{"formula": "adsorbed C₂H₂ on the Al-terminated γ-TiAl(110) surface", "xc": "rev-vdW-DF2", "remark": "this method missed its lab check", "adsorption energy (negative if bound) [eV]": -2.66, "formation energy (against CH4(g) and H2(g)) [eV]": 1.84}
{"formula": "a free-standing (001) film of 6 cation layers cut from monoclinic (P21/c) ZrO2", "case": "with 2 HF taken up on each face per 27 Å² cell", "xc": "one-shot HSE06 on r2SCAN+rVV10 orbitals and geometries", "remark": "not checked against measurements", "surface energy (mean of both faces, relative to the crystal and free HF at 0 K) [J/m2]": -0.7, "energy relative to the bulk monoclinic (P21/c) phase and free HF at 0 K [meV per cation]": -181.6, "energy change from the bare film (per HF taken up, negative if favorable) [eV]": -1.781}
{"formula": "the gas-phase reaction Co(SiCl3)(CO)4 → Co(SiCl3)(CO)3 + CO", "xc": "CCSD(T)//PBE0-D3(BJ)", "remark": "a ground state's spin is unsure; a large T1 diagnostic", "bond dissociation enthalpy at 298 K [kJ/mol]": 149.4}
{"formula": "a single S adatom on Cu(111)", "xc": "r2SCAN+rVV10", "distance to the nearest Cu atom (at its lowest site) [Å]": 2.21, "height above the clean surface's outermost atom (at its lowest site) [Å]": 1.65, "Bader charge (at its lowest site) [e]": -0.64, "magnitude of its Hirshfeld spin moment (at its lowest site) [μB]": 0.00, "energy in the hcp hollow less that in the fcc hollow [eV]": 0.040}
{"formula": "α-quartz SiO₂", "sg": "No. 154", "case": "As substituting for Si, charge 0, spin 1/2, about C2 symmetry, nucleus: As with 4 O at 1.74 to 1.82 Å, part of the defect and with the most spin", "xc": "DD-PBE0 on HSE06 geometries", "remark": "this charge is never the stable one; the isotropic part lacks core polarization", "isotropic ⁷⁵As hyperfine coupling a [MHz]": 4195, "axial ⁷⁵As hyperfine coupling b (A∥ = a + 2b) [MHz]": 97.7}
{"formula": "monoclinic HfO2", "sg": "P21/c", "case": "La on Hf's site next to interstitial H, net spin 0 μB at charge 0 and 1 μB at charge -1", "xc": "HISS", "remark": "one charge is never the lowest (negative U); such values missed their lab check", "vertical photoionization energy (electron release from charge -1) [eV]": 1.33}
{"formula": "the gas-phase dissociative electron attachment e⁻ + SiH2(SMe2) → SiH(SMe2) + H⁻", "xc": "r2SCAN-D4//ωB97X-D3(BJ)", "remark": "not checked against measurements", "thermochemical threshold energy at 0 K [eV]": 2.42}
{"formula": "H interstitial near the nitrided SiO₂/4H-SiC interface on the polar (0001) and (000-1) faces", "case": "1.0 Å into the 4H-SiC from interface 1, the Si face, (0001), of 4H-SiC against nitrided SiO2, bonded to 1 C + 1 Si at charge +1, bonded to 2 Si at charge -1", "xc": "TASK", "remark": "one site in one model; a metastable level in HSE06; its depth differs with its charge; the same calculation in HSE06 missed its lab check", "transition level above valence band of 4H-SiC (0/-1) [eV]": 1.30}
{"formula": "(100)-oriented tetragonal Hf₀.₅Zr₀.₅O₂ film (P42/nmc) sandwiched between short-circuited titanium-terminated TiN(111) electrodes", "case": "8 cation planes thick, ordered alloy, clamped to the polar phase's lattice, pseudocubic indices, fourfold axis in the plane along the polar phase's long axis, rock-salt TiN strained to fit the film, abrupt single-domain model", "xc": "RPBE on r2SCAN+rVV10 geometries", "remark": "not checked against measurements", "out-of-plane electric field in the film (magnitude) [MV/cm]": 0.0}
{"formula": "clean TiN(100) surface", "case": "reaction BuNH2 → C4H10N* + H* (by N-H scission, with the H going to the surface's N; BuNH2 = butylamine), surface cell area 1.16 nm²", "xc": "rev-vdW-DF2//r2SCAN+rVV10", "remark": "not checked against measurements", "reaction energy (from the separated reactants to the adsorbed products) [eV]": -0.17}
{"formula": "Sr dissolved interstitially in a-SiCN:H with 39% H", "case": "+2 charge state, Fermi level at the middle of the gap, averaged over supercells using the most stable site in each", "xc": "HSE06 on r2SCAN geometries", "remark": "not checked against measurements; the glass is a bond-switching model; the glass settled further in some cells", "solution energy (against a free Sr atom) [eV]": -1.71}
{"formula": "amorphous In-Ga-Zn-O (In:Ga:Zn = 1:1:2)", "case": "Ga atom (bonded to 4 O at 1.80 to 1.89 Å), sample 2, generated by quenching, no defect introduced", "xc": "LAK on r2SCAN geometries", "remark": "such values missed their lab check; a learned potential made the glass", "quadrupole coupling C_Q of ⁷¹Ga [MHz]": -14.0}
{"formula": "dissociative electron ionisation of an isolated ReS₂ molecule into ReS⁺, atomic sulfur and 2 outgoing electrons", "xc": "B2GP-PLYP-D3(BJ)//ωB97X-D3(BJ)", "remark": "not checked against measurements; spin-contaminated", "thermochemical threshold energy at 0 K [eV]": 13.40}
{"formula": "Ce-doped monoclinic ZrO₂ (P21/c) with 3.12% of cation sites substituted", "case": "stress-free, Zr₃₁CeO₆₄ SQS supercell, one configuration", "xc": "r2SCAN+rVV10", "mean static permittivity (at fixed strain)": 20.2, "lowest principal static permittivity (at fixed strain)": 16.6, "middle principal static permittivity (at fixed strain)": 21.2, "highest principal static permittivity (at fixed strain)": 22.9}
{"formula": "gaseous NiH(dmap)", "case": "name: (1-dimethylamino-2-propoxo)hydridonickel", "xc": "B2GP-PLYP-D3(BJ)//ωB97X-D3(BJ)", "remark": "not checked against measurements", "vertical ionization energy [eV]": 8.73, "vertical electron affinity [eV]": 1.04, "adiabatic electron affinity [eV]": 1.34}
{"formula": "amorphous InGaZnO₄ cooled from the melt at 3 K/ps", "case": "O atom (bonded to 1 In, 1 Ga and 1 Zn; 3.04 Å from the defect) at an O vacancy (charge 0; the missing O was bonded to 2 Ga and 1 Zn; nearest metals Ga at 1.4 Å, Zn at 1.4 Å, Ga at 2.1 Å, Zn at 3.5 Å and Zn at 3.6 Å)", "xc": "LAK on r2SCAN geometries", "remark": "such values missed their lab check; a learned potential made the glass", "quadrupole coupling C_Q of ¹⁷O [MHz]": 3.05}
{"formula": "clean Mo(110) surface", "case": "tetrakis(dimethylamido)molybdenum adsorbed on a full inhibitor layer of acetic acid (bound by AcOH → C2H3O* + O* + ½ H2; 3.9 per nm²), surface cell area 1.54 nm²", "xc": "r2SCAN+rVV10", "remark": "the adsorbed precursor is ionized, so this holds only at about one per cell", "shortest distance from the molecule's H to an inhibitor's O [Å]": 2.21, "height of the precursor's Mo above the undisturbed layer's top heavy atom [Å]": 2.8, "net Bader charge of the adsorbed molecule [e]": 0.47}
{"formula": "surface reaction Al(CH₃)₂ClI_ads → Al(CH₃)₂I_ads + Cl_ads on Al₃Sc(111), Al/Sc termination", "xc": "optB88-vdW//rev-vdW-DF2", "remark": "the same calculation in rev-vdW-DF2 missed its lab check", "activation barrier from the adsorbed reactant [eV]": 0.30}
{"formula": "rutile TiO₂", "case": "vacancy on the O sublattice, +1 charge state, S = 1/2, symmetry close to Cs", "xc": "r2SCAN on HSE06 geometries", "remark": "the defect's images may have set the spin's place; its structure isn't quite that of the measured centre", "net spin on all the O atoms [electrons]": 0.02, "net spin on all the Ti atoms [electrons]": 0.98}
{"formula": "the product complex of the gas-phase protolysis Ir(MeCp)(chd) + HI → Ir(chd)I + MeCpH", "case": "singlet; MeCpH: 1-methylcyclopentadiene, chd: 1,3-cyclohexadiene", "xc": "PW6B95-D3(BJ)//ωB97X-D3(BJ)", "remark": "not checked against measurements", "enthalpy at 298 K relative to the separated reactants [kJ/mol]": -55.8}
{"formula": "Pt₅Al₃", "sg": "No. 55", "xc": "RPBE//rev-vdW-DF2", "formation energy [eV/atom]": -0.9, "measured": "formation enthalpy -704 kJ/mol (quoted from the de Boer and Pretorius compilations)"}
{"formula": "bare monoclinic WO3(001)", "case": "ordered monolayer of the phosphonic acid C12H11O3P (R-PO(OH)2 → RPO3H* + H*, R = biphenyl-4-yl, H* on a surface anion)", "xc": "r2SCAN+rVV10 on rev-vdW-DF2 geometries", "remark": "not checked against measurements; a small difference, which magnifies errors; at one density or more, protons moved, so the layer isn't quite the equation's product", "reaction energy per added molecule (on going from 1.84 to 3.69 per nm², negative if favourable) [eV]": -3.0}
{"formula": "O dangling bond (one Al back-bond) near the a-Al₂O₃/1L-WSe₂ interface", "case": "1.0 Å from interface 2 on the amorphous Al₂O₃ side", "xc": "HSE06+D3(BJ)", "remark": "one site in one model; a metastable level; not converged with the cell's size; this method missed its lab check", "transition level above valence band of monolayer WSe2 (+1/0) [eV]": 0.03, "transition level below conduction band of monolayer WSe2 (+1/0) [eV]": 1.72, "transition level above valence band of amorphous Al2O3 (+1/0) [eV]": 2.25, "transition level below conduction band of amorphous Al2O3 (+1/0) [eV]": 3.19}
{"formula": "cubic rocksalt (B1) Al₀.₆₇Sc₀.₃₃N with 4.17% indium substitution on the cation sublattice", "case": "stress-free, Al₃₀Sc₁₆In₂N₄₈ SQS supercell, one configuration", "xc": "DFT (r2SCAN)", "remark": "the same calculation in HSE06 missed its lab check", "calculated band gap (counting any defect levels) [eV]": 1.9}